BEEF-vdW gives the monoclinic Ir3Zn7(1 0 0) surface (C2/m) (6.7 Å thick) (remark: doubtful: it includes the strain energy of another functional's geometry) a specific surface energy of 1.59 J/m². DFT-HSE06 predicts that an O substitutional on C (next to 4 Hf and 2 Nb) in orthorhombic Hf3NbC4 (Cmmm) (substituted fraction x = 1/16) has a substitution energy of -3.36 eV. r²SCAN+SOC gives BeHg4Se5 (I-4) a calculated highest occupied to lowest unoccupied eigenvalue gap of 0.047 eV. DFT-HSE06 gives a neutral Pt-on-Cu antisite in BaPtCu (P-6m2) (24-atom cell) a near-Fermi-level density of states (DOS, window half-width ≈ 0.4 eV) of 0.295 states/eV per atom. HISS predicts that the tetragonal TaMo6(1 0 0) surface (I4/mmm) (4.7 Å thick) has a calculated VBM–CBM gap of 0.00 eV. HSE12 gives the monoclinic Ca2CrNbO6(0 1 0) surface (P21/c) (11.0 Å thick) (remark: not the ground state) a calculated VBM–CBM gap of 3.81 eV. PET-OMat-S (machine-learned potential) gives AuCu3-type Pu3Ga (remark: not the ground state) a heat of formation of -0.27 eV per atom. As measured, it has a formation enthalpy of -158.2 kJ/mol (solution calorimetry). DFT-r2SCAN gives the rhombohedral BaNiCu2(11-20) surface (R3m) (8.3 Å thick) a mean nearest-neighbor separation of 2.488 angstrom, a vertical distance between the film's topmost and bottommost nuclei of 7.335 angstrom and a minimum nearest-neighbour distance of 2.346 angstrom. HSE03 gives an Au substitutional on Mo in monoclinic molybdenum monoboride (C2/c) (substituted fraction x = 1/14) a near-Fermi-level density of states (DOS, window half-width ≈ 0.4 eV) of 0.351 states/eV per atom. r²SCAN+SOC gives a Zn substitutional on Pd (site 1 of 4) in tetragonal TaPd9Sb2 (P4/mmm) (doped with 5.56% zinc) a near-Fermi-level density of states (DOS, window half-width ≈ 0.4 eV) of 0.567 states/eV per atom. GFN1-xTB (tight binding) gives monoclinic Si4C (C2/m) a near-Fermi-level density of states (DOS, window half-width ≈ 0.4 eV) of 0.165 states/eV per atom. DFT-PBEsol gives neutral H in an interstitial position in tetragonal LaPdIn4Ga2 (P4/mmm) (32-site supercell, all Δμ = 0 relative to the elemental phases) (remark: doubtful: a label or description may not fit the structure that was computed) a formation enthalpy of 0.52 eV. PET-MAD-S 1.6 (machine-learned potential) predicts that Li substituting for Cu (4-fold site) in Ba2MgCu3Sb4 (C222) (1 in 9) has a substitution energy of -1.34 eV. WC gives rhombohedral Ca2AuO2Br (R-3m) a calculated VBM–CBM gap of 2.99 eV. r²SCAN+SOC gives the monoclinic Y2Cu2Ga(0 1 0) surface (C2/c) (5.4 Å thick) a work function of 3.23 eV. DFT-PBEsol gives Al substituting for Co (next to 9 Co and 3 Pd) in CoPd (P-6m2) (6.25% Al) a near-Fermi-level density of states (DOS, window half-width ≈ 0.4 eV) of 1.084 states/eV per atom, a spin polarization near the Fermi level of -58.83 %, a net spin magnetization integrated over the cell of 30.5 Bohr magnetons and a largest on-site spin moment of 2.025 Bohr magnetons. DFT-PBEsol predicts that the (110) surface of Ti2WAl (P4/mmm) (11.4 Å film) has a specific surface energy of 2.43 J/m². DFT-HSE06 gives the monoclinic CsCl2(0 1 0) surface (C2/m) (4.7 Å thick) an ionization potential (IP) of 6.84 eV. MEAM (force field) predicts that tetragonal Fe14CoNi (I4/mmm) has a volume per atom of 11.7 Å^3/atom. DFT-HSE06 gives a thin (101)-oriented layer of RbIF (film thickness ~8 Å, plane indexed on the ordered lattice, Cs replacing the outermost Rb atoms) a conduction band minimum below the vacuum level of 2.12 eV. DFT-HSE06 predicts that the orthorhombic In2Ga3PAs4(1 0 0) surface (Imm2) (8.2 Å thick) has a conduction band minimum below the vacuum level of 3.74 eV. WC predicts that orthorhombic Sr2ZnAsBi (Cmc21) has a heat of formation of -0.88 eV per atom. DFT (LDA) predicts that ZrSe2 (P63mc) has an average electron effective mass of 0.54 m_0. DFT-r2SCAN predicts that the monoclinic Na2CuF4(0 1 0) surface (P21/c) (9.2 Å thick) has a net magnetic moment μ of 0.14 μB/atom.